Q: What does PET-OMAD-S (machine-learned potential) give for TiSi₂ [I4/mmm, tetragonal]?
A: The average volume per atom is 14 A^3/atom.
As measured, TiSi2 (Fddd) has a volume of 14.14 Å³/atom (diffraction).

Task: estimate the DFT-PBEsol result for Cu3AlRh2O6 [C2/m].
Answer: K_0 184 GPa

Q: What does WC give for hexagonal close-packed Lu?
A: The average volume per atom is 28 A^3/atom.
Experiment gives Lu (P63/mmc) a volume of 29.69 Å³/atom (diffraction).

Task: estimate the DFT-PBEsol result for c-BAs.
Answer: theoretical band gap E_g 1.1 eV
As measured, BAs (F-43m) has a band gap of 1.82 eV (cubic (zinc blende), single crystal, 300 K, UV-visible absorption).

Task: estimate the PBE0@PBE result for Ba₂CdWO₆ [Fm-3m, cubic] (at the lattice parameters of Ba₂MgWO₆).
Answer: theoretical band gap E_g 5.3 eV

Q: What does SCAN give for alpha-GeTe [R3m, rhombohedral] ((0001) plane strained biaxially by +1.6%)?
A: The average volume per atom is 27 A^3/atom.
In experiments on unstrained GeTe (Fm-3m), the volume is 26.81 Å³/atom (diffraction).

Task: estimate the DFT-PBEsol result for Nb2CN [P3m1].
Answer: electronic density of states near the Fermi level (within about 0.2 eV) 0.699 states/eV per atom, average v_F 3.661 10⁵ m/s, Drude plasma energy ħω_p averaged over directions 4.888 eV, bare in-plane plasma frequency ω_p,ab 3.961 eV, free-carrier plasma energy in the c direction 6.348 eV and bulk resistivity × MFP, directional mean 8.965 10⁻¹⁶ Ω m²

Q: What does DFT-PBEsol give for Ca3NSb [Pm-3m] (-2% biaxial strain in the (111) plane) (remark: without LO-TO splitting)?
A: The highest phonon wavenumber at q = 0 (without LO–TO splitting) is 339 cm-1.

Q: What does GW (G0W0@LDA) give for KTaO₃ [Pm-3m, cubic]?
A: The theoretical direct gap E_g,dir is 4.295 eV.
When it is measured, the smallest direct gap is 4.15 eV (295 K, spectroscopic ellipsometry).

Q: What does DFT-PBEsol give for ordered Sc₀.₅Ga₀.₅N [P3m1, trigonal]?
A: The direction-averaged hole mass m_h (harmonic mean) is 2.332 m0, the Hill-averaged shear modulus G_H is 58.25 GPa, the Hill Young's modulus E_H is 155.5 GPa, the C11 is 259.2 GPa and the C12 is 121.0 GPa.

Task: estimate the PET-OMat-S (machine-learned potential) result for NiAs-type IrSn [P63/mmc] (-0.8% biaxial strain in the (0001) plane).
Answer: average volume per atom 20 A^3/atom
When unstrained IrSn (P63/mmc) is measured, the volume is 19.05 Å³/atom (diffraction).

Task: estimate the DFT-r2SCAN result for TaSiC₂ [P-4m2, tetragonal].
Answer: electronic density of states near the Fermi level (within about 0.2 eV) 0.216 states/eV per atom

Task: estimate the DFT-PBEsol result for TiN ((110) plane strained biaxially by -0.5%).
Answer: dimensionless electron–phonon coupling λ_el-ph 0.662 and mean free path of electrons at 300 K 4.472 nm

Q: What does DFT-PBEsol give for Y3LuNi4Sb4 [P-43m]?
A: The K_0 is 103 GPa.

Q: What does DFT-PBE give for Hf₂MgB₆ [R-3m, rhombohedral]?
A: The average volume per atom is 10 A^3/atom.

Task: estimate the PET-OMAD-S (machine-learned potential) result for L21 HfCu₂Al.
Answer: Hill-averaged shear modulus G_H 42.53 GPa, Hill Young's modulus E_H 115.3 GPa, C11 167.5 GPa, C12 116.3 GPa, C44 59.74 GPa and ν_VRH 0.356

Q: What does optB88-vdW give for tetragonal PtS (uniaxial [001] strain of +1%)?
A: The ΔE vs. the undeformed cell is 1.053 meV/atom and the tension-positive uniaxial stress is 1.773 GPa.

Task: estimate the DFT-r2SCAN result for PtCuAl₄ [I422, tetragonal].
Answer: cell parameter a 6.087 Å, c-axis lattice parameter 4.939 Å, mass per unit volume 6.653 g/cm3 and mean distance to the closest neighbouring atom 2.561 Å

Q: What does DFT-r2SCAN give for hexagonal diamond Si?
A: The ΔE vs. the cubic diamond phase is 12.82 meV/atom.

Q: What does DFT-PBEsol give for Hg2SeTe [P-4m2]?
A: The average volume per atom is 32 A^3/atom.

Q: What does DFT-PBEsol give for Mg₂ZnTe₃ [I-4m2, tetragonal]?
A: The theoretical band gap E_g is 1.7 eV.

Q: What does DFT-PBEsol give for ordered Cd₀.₅Zn₀.₅Se [P3m1, trigonal]?
A: The mass per unit volume is 5.522 g/cm3, the mean distance to the closest neighbouring atom is 2.494 Å, the cell parameter a is 4.128 Å, the c-axis lattice parameter is 6.840 Å and the average Cd-site bond length (4 nearest neighbors) is 2.606 Å.

Q: What does GW (G0W0@PBE) give for NaLi₂Sb [Fm-3m, cubic] (under 7.5 GPa pressure)?
A: The theoretical band gap E_g is 1.6 eV.

Q: What does PBE0 give for rock-salt BaS [Fm-3m, cubic]?
A: The theoretical band gap E_g is 3.8 eV.
Experiment gives BaS (Fm-3m) a band gap of 3.81 eV (NaCl type, single crystal, 2 K, indirect, X conduction band to Gamma valence band).

Task: estimate the PET-OMAD-S (machine-learned potential) result for TaAl₂ [P6/mmm, hexagonal].
Answer: C44 70.22 GPa, ν_VRH 0.319, longitudinal sound speed in the polycrystalline material 5.117 km/s, transverse acoustic velocity v_T in polycrystalline form 2.636 km/s and Debye temperature derived from elastic moduli 349.1 K

Q: What does DFT-PBEsol give for LuAuGe [P6₃mc, hexagonal] ((0001) plane strained biaxially by +4.5%)?
A: The average volume per atom is 21 A^3/atom.
When unstrained LuAuGe (P63mc) is measured, the volume is 19.68 Å³/atom (diffraction).

Task: estimate the DFT-r2SCAN result for Cu ((001) plane strained biaxially by -1.6%).
Answer: phonon-limited basal-plane resistivity at 300 K 1.665 μΩ-cm, c-axis electron-phonon resistivity at 300 K 1.655 μΩ-cm, dimensionless electron–phonon coupling λ_el-ph 0.123 and mean free path of electrons at 300 K 40.67 nm
As measured, unstrained Cu (Fm-3m) has a resistivity of 1.678 μΩ cm (polycrystal, 293 K, handbook value) and an electron–phonon coupling constant of 0.08 (femtosecond pump-probe reflectivity). As measured, unstrained Cu (fcc, Fm-3m) has a resistivity of 1.7 μΩ cm (bulk).

Q: What does DFT-HSE06 give for ScInGaN₃ [P3m1, trigonal] (+2.25% biaxial strain parallel to (0001), zero out-of-plane strain)?
A: The theoretical direct gap E_g,dir is 2.685 eV.

Q: What does DFT-PBEsol give for rorisite (CaFCl) [P4/nmm] (-3% biaxial strain in the (001) plane)?
A: The lowest Γ-point phonon frequency excluding acoustic modes (imaginary reported as negative) is 141.8 cm-1, the Tr(κ_L)/3 at 300 K is 5.062 W/(m K), the lattice thermal conductivity perpendicular to the c axis at 300 K is 6.342 W/(m K), the lattice thermal conductivity parallel to c (300 K) is 2.501 W/(m K) and the average κ_L at 300 K (isotopically pure) is 5.143 W/(m K).

Task: estimate the EAM (force field) result for TiCuAl [I4mm, tetragonal] (remark: doubtful: it relaxed to a cell whose proportions differ from the given one's by over 8%; without LO-TO splitting).
Answer: highest phonon wavenumber at q = 0 (without LO–TO splitting) 261 cm-1

Task: estimate the DFT-PBE result for Be [P6₃/mmc, hexagonal].
Answer: average volume per atom 8 A^3/atom
Experimentally, Be (P63/mmc) has a volume of 8.11 Å³/atom (diffraction).

Task: estimate the DFT-PBEsol result for Hf₂CuAl [Fm-3m, cubic].
Answer: K_0 130 GPa